DFT results

Cu4S (P-421c) by r2SCAN meta-GGA (remark: doubtful) -> cell volume per atom 13.6 Å³ per atom
Sr2Cu2SiGe5 (Amm2), on the lattice of Sr2Pd2SiGe5 by r2SCAN meta-GGA -> mean nearest-neighbour distance 2.653 angstrom, mean distance between the copper site and the 5 closest atoms 2.513 angstrom
SrV2O4 (Cmcm) by DFT (PBEsol) (remark: without LO-TO splitting) -> highest phonon wavenumber at q = 0 (without LO–TO splitting) 571 cm-1
BiBa₂I (R-3m, no. 166) by r2SCAN meta-GGA -> average electron effective mass 0.40 m₀
HoSCl (Pmmn, no. 59) by DFT (PBEsol) -> magnetic moment 1.33 μB per atom
Al₅Cu₂NiAg₂ (Cm, no. 8) by HSE06 hybrid DFT (remark: doubtful: it includes the strain energy of another functional's geometry) -> E_form -0.22 eV per atom
Na₃SbF₆ (R3, no. 146) by DFT (PBEsol) -> E_form -2.57 eV per atom
Y3PdLi2 (P4/mmm) by PET-OMat-S (machine-learned potential) -> Voigt–Reuss–Hill shear modulus 16.49 GPa, polycrystalline Young's modulus (Hill) 43.65 GPa, elastic tensor component C11 60.85 GPa, elastic tensor component C12 38.65 GPa, elastic tensor component C13 33.12 GPa, elastic tensor component C33 46.42 GPa
Ge₇Si₆C (R3m, no. 160), at 4 GPa by DFT (PBEsol) -> calculated band gap Eg 0.00 eV
SnNi₁₄Mn (P4/mmm, no. 123) by MACE-MPA-0 (machine-learned potential) (remark: without LO-TO splitting) -> highest phonon wavenumber at q = 0 (without LO–TO splitting) 285 cm-1
PbSe (R3m, no. 160) by HSE06 hybrid DFT -> calculated band gap Eg 1.86 eV; vs lab value: PbSe (halite, Fm-3m): band gap = 0.27 eV
C₈H₂₀AuF₆N₄P (C2/m, no. 12), at 4 GPa by HSE06+D3 -> cell volume per atom 7.9 Å³ per atom; vs lab value: C8H20AuF6N4P (C2/m) at ambient pressure: volume = 9.40 Å³/atom (90 K, diffraction)
Hf2Zr4MnSn2 (Amm2) by rVV10 -> near-Fermi-level density of states (DOS, window half-width ≈ 0.2 eV) 1.011 states/eV per atom
C₁₂H₁₂Cl₄N₂Pd (P-1, no. 2) by rVV10 -> calculated band gap Eg 1.17 eV
AlNi₂B₂ (Cmmm, no. 65) by MACE-MPA-0 (machine-learned potential) (remark: without LO-TO splitting) -> highest phonon wavenumber at q = 0 (without LO–TO splitting) 820 cm-1
CuInO (Cmme, no. 67) by DFT (PBEsol) -> longest center-to-vertex distance in the O coordination polyhedron 1.819 angstrom